DFT results

Q: What does M05-2X give for the lithium cadmium indium selenide LiCdInSe3 (Cm)?
A: The calculated band gap is 4.34 eV.

Task: estimate the HSE06@PBE result for Ba2CaWO6 (I4/m).
Answer: calculated band gap 4.71 eV
Experiment gives it an optical gap of 3.6 eV (at room temperature, from the onset of optical absorption).

Task: estimate the r2SCAN result for Cd4ZnS4Se (R3m).
Answer: volume 24.8 Å³/atom

Q: What does HSE06 give for the strontium nickel copper arsenide Sr2NiCuAs2 (P-6m2)?
A: The calculated band gap is 0.00 eV.